* cubic F6 K2 Pt1 (space group Fm-3m, cubic): DFT (PBEsol) atomic volume 15.8 Å³ per atom; vs experimental value: F6 K2 Pt1 (P-3m1): volume = 14.81 Å³/atom (diffraction)